Simulation summary

Crystal	Space group	Case	Functional	Remark	Result	experiment
monoclinic YLuSi2O7	C2, monoclinic	[001] axis strained uniaxially by -1.6%	r²SCAN	-	reciprocal of the direction-averaged inverse hole effective mass 2.360 m₀; strain energy 1.428 meV atom⁻¹; tension-positive uniaxial stress -2.047 GPa	-
orthorhombic ZnGePAs	I2_12_12_1, orthorhombic	[010] axis strained by +2%, remaining dimensions unchanged	SevenNet-l3i5 (machine-learned potential)	-	strain energy 2.575 meV atom⁻¹; tension-positive uniaxial stress 1.873 GPa	-
CdSn2GeO4	Cm	at 1.5 GPa	optB88-vdW	doubtful	reciprocal of the direction-averaged inverse hole effective mass 1.648 m₀	-
Al3As2Sb	Imm2	+2.4% uniaxial strain along [100], other dimensions held	LDA	-	strain energy 5.290 meV atom⁻¹; tension-positive uniaxial stress 2.859 GPa	-
Cs2RbPb3I9	P-3m1	-	HSE	-	calculated VBM–CBM gap 1.96 eV	-
tetragonal Cu2NF	P-4m2, tetragonal	-	GGA-PBE	-	volume 12.1 Å3/atom	-
orthorhombic NbW3S8	Pmm2, orthorhombic	applied [100]–[001] shear of +1.5%	LDA	-	calculated VBM–CBM gap 0.00 eV	-
monoclinic WGeSi	Cm, monoclinic	-	GGA-PBEsol	-	distance from germanium to the closest atom in its first coordination shell 2.624 Å; first-shell Ge bond distance (max.) 2.717 Å	-
orthorhombic AuAg2CuIn12	Pmm2, orthorhombic	pressurized to 2 GPa	GGA-PBEsol	-	density of states within about 0.4 eV of the Fermi energy 0.341 states/eV per atom	-
hexagonal W3ReSe8	P-6m2, hexagonal	-	GGA-PBE	-	highest spin magnetic moment among all atomic sites 0.002 Bohr magnetons	-
hexagonal MoReTe4	P-6m2, hexagonal	-	GGA-PBE	-	highest spin magnetic moment among all atomic sites 0.462 Bohr magnetons	-
GaAlO3	R32	-	r²SCAN	-	calculated minimum vertical band gap 5.105 eV	GaAlO3 (alloy, R-3c): band gap = 6.45 eV (film, XPS energy-loss onset)
tetragonal Sc5In2N7	I4/mmm, tetragonal	[001] axis strained uniaxially by -0.75%	GGA-PBE	-	mean strain normal to the load axis 0.196 %	-
trigonal Al3PAsSb	P3m1, trigonal	-1.5% (0001) biaxial strain	PET-MAD-S 1.6 (machine-learned potential)	-	strain energy 4.773 meV atom⁻¹; mean in-plane stress (negative in compression) -2.152 GPa	-
orthorhombic Ni2GaSb	Pmn2_1, orthorhombic	-	GGA-PBE	-	density of states within about 0.2 eV of the Fermi energy 0.315 states/eV per atom	-
Mo	Im-3m	-	GGA-PBE	-	bulk modulus K 260 GPa	bulk modulus = 261 GPa (293 K)
orthorhombic MgCdGa2Al2O8	Imm2, orthorhombic	[100] axis strained uniaxially by -2%	r²SCAN	-	first-shell O bond distance (max.) 2.094 Å; mean strain normal to the load axis 0.566 %	-
TaNbCN	P-6	+2% uniaxial strain along [0001]	GGA-PBE	-	mean strain normal to the load axis -0.424 %	-
tetragonal CaTiO3 perovskite	-	-1.2% (001) biaxial strain	GGA-PBEsol	-	strain energy 3.504 meV atom⁻¹; mean in-plane stress (negative in compression) -4.103 GPa	-
tetragonal Na2Mg2CS	P4mm, tetragonal	+1.5% (001) biaxial strain	r²SCAN	-	CBM effective mass 0.21 m₀	-
RuCoNi2Si8	Cmmm	-	r²SCAN	-	density of states within about 0.4 eV of the Fermi energy 0.238 states/eV per atom	-
hexagonal LuGaO3	P6_3/mmc, hexagonal	[1-100] axis strained uniaxially by -1.2%	rSCAN	-	calculated VBM–CBM gap 3.29 eV	-
monoclinic Fe2Bi3O7	Cc, monoclinic	-	PBE+U	-	formation enthalpy -1.56 eV per atom	-
hexagonal InBNAs	P-6m2, hexagonal	pressurized to 0.5 GPa	PBE+D3(BJ)+SOC	-	volume 18.7 Å3/atom	-